Simulation summary

Se7TeV2Zr2 (space group Pm) by rev-vdW-DF2 → heat of formation -0.93 eV/atom
HfO6SiZr (space group I4mm), on the lattice of HfZrTiO6 by HSE06 → calculated E_g^dir 2.278 eV
PuSb (plutonium monoantimonide) (space group P4/mmm) by PBEsol+SOC → net spin moment 2.68 μ_B/atom [experiment: PuSb (Fm-3m): net moment = 0.335 μB/atom (by magnetisation measurements)]
MgGa2Se3Te (space group C2) by mTASK → calculated E_gap 3.01 eV